Calculated properties

compound	symmetry	system	functional	remark	result	measured
Mn4AlC	No. 97	-	r2SCAN	-	heat of formation 0.58 eV/atom	-
NaCaClBr2	No. 63	-	PBEsol	-	mean atomic volume 27.1 Å3/atom	-
TaV3Pt4	No. 139	-	LDA	-	density of states within about 0.4 eV of the Fermi energy 0.826 states/eV per atom	-
ordered BeGe0.5Si0.5P2	No. 82	-	r2SCAN	without LO-TO splitting	top zone-centre optical mode 601 cm^-1	-
Ga2AlNAs2	No. 156	-	HSE06	-	lowest q = 0 optical phonon frequency ν_opt (minus sign if imaginary) 62.77 cm^-1	-
SrMgAsBr	No. 129	-	LDA	-	hole eff. mass (directional harmonic avg.) 1.025 m_0	-
AuB	No. 139	cell parameters taken from PtB	HSE06	-	lowest q = 0 optical phonon frequency ν_opt (minus sign if imaginary) 42.24 cm^-1	-
BaNi2Ge2O7	No. 139	-	HSE06	not the ground state; without LO-TO splitting	top zone-centre optical mode 721 cm^-1	-
Ta5Al	No. 65	-	TM	-	heat of formation -0.06 eV/atom	-
HgSnZn2Te4	No. 12	-	LDA	doubtful: it includes the strain energy of another functional's geometry	heat of formation -0.16 eV/atom	-
B33 HfNi	-	-	PBEsol	-	electron-phonon coupling parameter 0.379; conduction-electron mean free path at 300 K 5.789 nm	-
Cs2SrPb2Se4	No. 12	-	DD-RSH-CAM	-	calculated smallest direct gap 2.159 eV	-
Mg2CuAlSe4	No. 121	(100) biaxial strain, ε = +3%	AM05	-	E_strain 7.303 meV atom⁻¹; average in-plane normal stress (+ tensile, − compressive) 1.623 GPa	-
K4Na2PAs	P-6m2	-	HSE06	-	mean atomic volume 31.6 Å3/atom	-
HZnOF	Pnma	+3% shear strain between [100] and [010]	HSE06	without LO-TO splitting	top zone-centre optical mode 3742 cm^-1	-
Hg4ZnS5	I-4m2	+0.5% uniaxial strain along [100]	PBEsol	-	lowest q = 0 optical phonon frequency ν_opt (minus sign if imaginary) 21.74 cm^-1	-
Mg3PtCu2	No. 123	-	HISS	-	calculated band gap 0.00 eV	-
LaYInZn	F-43m	-	rev-vdW-DF2	-	lowest q = 0 optical phonon frequency ν_opt (minus sign if imaginary) 81.11 cm^-1	-
ordered Zn0.25Cd0.75CN2	No. 166	-	PET-OMAD-S (machine-learned potential)	-	shear modulus (VRH average) 25.13 GPa; aggregate Young's modulus Y (VRH) 69.46 GPa; elastic constant C11 120.8 GPa; elastic constant C12 60.91 GPa; elastic constant C13 78.67 GPa; elastic constant C33 274.8 GPa	-
Hf4AlAsN2	P-6m2	-	AM05	-	density of states within about 0.2 eV of the Fermi energy 0.328 states/eV per atom	-
ZrFe2Ga	No. 225	-	MS2	-	calculated band gap 0.00 eV	-
SrPdAs	No. 194	-	TM	-	density of states within about 0.2 eV of the Fermi energy 0.698 states/eV per atom	-
Ni6SiGa	No. 123	-	r²SCAN+rVV10	-	net magnetization 0.16 μB/atom	-
strontium dioxide	No. 71	-	PBEsol	without LO-TO splitting	top zone-centre optical mode 890 cm^-1	SrO2 (I4/mmm): highest zone-centre phonon = 865 cm⁻¹ (powder, Raman)
anticotunnite dilithium sulfide	-	(100) biaxial strain, ε = -1%	PET-OMat-S (machine-learned potential)	-	mean atomic volume 14.2 Å3/atom	unstrained Li2S (Fm-3m): volume = 15.62 Å³/atom (diffraction)
ordered Hf0.25Ti0.75GaSb	No. 107	-	PBEsol	-	density of states within about 0.4 eV of the Fermi energy 0.772 states/eV per atom	-
2H-ScCuO2	P63/mmc	+2.25% shear strain between [0001] and [11-20]	r2SCAN	doubtful: differences from other cells or methods may come from unequal k-meshes, smearings or other settings	average κ_L at 300 K 23.60 W/(m·K); κ_ph(300 K) perpendicular to the c axis 20.86 W/(m·K); lattice thermal conductivity κ_L along c at 300 K 29.08 W/(m·K); orientation-averaged phonon thermal conductivity at 300 K for isotopically pure material 24.26 W/(m·K)	-
Ca3Mg3La4	No. 10	-	PET-MAD-S 1.6 (machine-learned potential)	doubtful	bulk modulus B 26 GPa	-
TiNbV4	No. 216	-	LDA (VWN)	-	calculated band gap 0.00 eV	-
ZrNb2C2	No. 166	-	MACE-MPA-0 (machine-learned potential)	-	mean atomic volume 13.6 Å3/atom	-
Ba4Y3LuO10	No. 8	(010) biaxial strain, ε = -2%	r2SCAN	-	mean atomic volume 18.0 Å3/atom	-
Ru4NiAl5	No. 123	-	PET-OMat-S (machine-learned potential)	-	heat of formation -0.65 eV/atom	-